DFT results

| Compound | Symmetry | Case | Functional | Remark | Result | measured |
|---|---|---|---|---|---|---|
| PbSi2C3 | Imm2 | +0.8% uniaxial strain along [010] | PBE0@PBE | - | calculated smallest direct gap 2.093 eV | - |
| CdZnO2 | Cm | -2% biaxial strain in the (001) plane | PBE | - | longest distance from Cd to its first shell of neighbours 2.250 Å; strain normal to the (001) plane 2.300 % | - |
| cubic BZO | - | starting from the Amm2 structure | LDA | - | shear modulus (Hill average) 103.9 GPa; Young's modulus (Hill average) 260.2 GPa; elastic constant C11 349.6 GPa; elastic constant C12 87.95 GPa; elastic constant C44 88.97 GPa | shear modulus 97.2 GPa (polycrystal, 96% dense, 298 K), Young's modulus 240.5 GPa (polycrystal, 96% dense, 298 K) |
| β-GaS | P63/mmc | - | PBEsol+D3(BJ) | - | lowest optical phonon at the zone centre (negative if imaginary) 28.43 cm⁻¹ | - |
| scandium orthoaluminate (ScAlO3) | R3c, #161 | P = 6 GPa | PBEsol | without LO-TO splitting | top optical phonon 735 cm-1 | - |
| ordered Mg0.5Cd0.25Zn0.25S | I-42m, #121 | - | PBE | - | bulk modulus 58 GPa | - |
| BiSbSe2Te | - | 2D sheet, biaxially strained in plane by +1% | PBE0@PBE | - | ionization energy 6.3 eV | - |
| YSc3GaN5 | R3m, #160 | - | PET-MAD-S 1.6 (machine-learned potential) | - | lowest optical phonon at the zone centre (negative if imaginary) 87.07 cm⁻¹ | - |
| La2Pd2ZnSn | Pc | +1.2% biaxial strain in the (100) plane | PBEsol | - | longest distance from La to its first shell of neighbours 3.978 Å; strain normal to the (100) plane -2.500 % | - |
| 14H-SiC | P3m1 | -1.5% biaxial strain in the (10-10) plane | PBE0@PBE | - | calculated smallest direct gap 4.566 eV | unstrained SiC (cubic, F-43m): smallest direct gap 6.0 eV (300 K) |
| Pt3Ge | Pm-3m, #221 | keeping the Pt3Sn lattice | PBEsol | - | density of states within about 0.2 eV of the Fermi level 0.414 states/eV per atom; mean Fermi velocity 2.987 10⁵ m/s; shear modulus (Hill average) 36.71 GPa; Young's modulus (Hill average) 102.4 GPa; elastic constant C11 205.5 GPa; elastic constant C12 139.6 GPa | - |
| wurtzite GaAs | P63mc | +2.4% biaxial strain in the (0001) plane | PET-OMat-S+D3(BJ) (machine-learned potential) | without LO-TO splitting | top optical phonon 252 cm-1 | GaAs (P63mc): highest zone-centre phonon 267 cm⁻¹ (nanostructure, Raman scattering at room temperature) |
| Al4PAs3 | P3m1 | - | SevenNet-0 (machine-learned potential) | - | volume 23 Å³/atom | - |
| InGa2Al3N6 | Cm, #8 | - | HSE06@PBE | - | calculated smallest direct gap 3.168 eV | - |
| ordered Hf0.75Ti0.25O2 | Pmm2, #25 | - | LDA | - | lattice constant a 3.483 Å; lattice constant b 6.980 Å; lattice constant c 5.072 Å; density 9.579 g/cm³; mean distance to the nearest neighbour 1.987 Å | - |
| ordered Mg0.5Zn0.5O | P3m1, #156 | - | PBE | - | bulk modulus 122 GPa | - |
| niobium(IV) oxide (NbO2) | I4_1/amd, #141 | uniaxially strained by +3% along [001] | MACE-MPA-0 (machine-learned potential) | - | volume 13 Å³/atom | unstrained NbO2 (I41/a): volume 11.68 Å³/atom (diffraction) |
| ordered Hf0.5Ti0.5O2 | P-4m2, #115 | keeping the HfZrO4 lattice | HSE06 | - | calculated smallest direct gap 3.745 eV | - |
| AlTaO4 | Cmc21 | -0.75% biaxial strain in the (001) plane | vdW-DF-C09 | - | calculated smallest direct gap 3.405 eV | - |
| Ti2GaSeS2 | C2 | -1.2% uniaxial strain along [010] | PBEsol | - | longest distance from Ga to its first shell of neighbours 2.639 Å; mean transverse strain 0.355 % | - |
| GaLu3O6 | Cm, #8 | - | MACE-MPA-0 (machine-learned potential) | without LO-TO splitting | top optical phonon 650 cm-1 | - |
| CoNi2Cu | R3m, #160 | [11-20] axis strained by +2.4%, remaining dimensions unchanged | EAM (force field) | - | energy relative to the unstrained cell 5.167 meV/atom; uniaxial stress, positive in tension 5.825 GPa | - |
| Si8C5Ge3 | Pm, #6 | P = 10 GPa | RPBE | - | density of states within about 0.4 eV of the Fermi level 0.180 states/eV per atom | - |
| BaPbGe2O6 | P4/mmm | - | PBE | - | density 7.954 g/cm³; mean distance to the nearest neighbour 2.123 Å; lattice constant a 3.943 Å; lattice constant c 7.865 Å; mean distance from the Ge site to its 6 nearest neighbours 1.970 Å | - |
| Ga2AlN3 | P3m1, #156 | +4.5% biaxial (0001) strain at constant perpendicular cell length | PBEsol | - | energy relative to the unstrained cell 61.52 meV/atom; mean in-plane stress, positive in tension 18.04 GPa | - |
| MgAl2SiO6 | P-3m1, #164 | +3% isotropic strain within the (0001) plane | LDA (VWN) | - | hole mass (harmonic mean over directions) 1.280 m_e | - |
| ScAl2N3 | P3m1, #156 | -1% isotropic strain within the (0001) plane | AM05 | - | volume 12 Å³/atom | - |
| WMoO6 | Fm-3m | +2% biaxial strain in the (001) plane | PBEsol | - | energy relative to the unstrained cell 16.74 meV/atom; mean in-plane stress, positive in tension 10.73 GPa | - |
| SnPtS4 | - | sheet, +0.5% biaxial strain in its plane | TPSS | - | electron affinity 4.8 eV | - |
| CoNi4Pd5 | P-6m2, #187 | keeping the CoNi4Cu5 lattice | PBEsol | - | mean distance to the nearest neighbour 2.461 Å; mean distance from the Pd site to its 12 nearest neighbours 2.478 Å | - |
| Ga2AlAs3 | Imm2, #44 | - | PBE | without LO-TO splitting | top optical phonon 345 cm-1 | - |
| Ir2PdNiSi4 | Pm, #6 | - | MACE-MPA-0 (machine-learned potential) | - | volume 14 Å³/atom | - |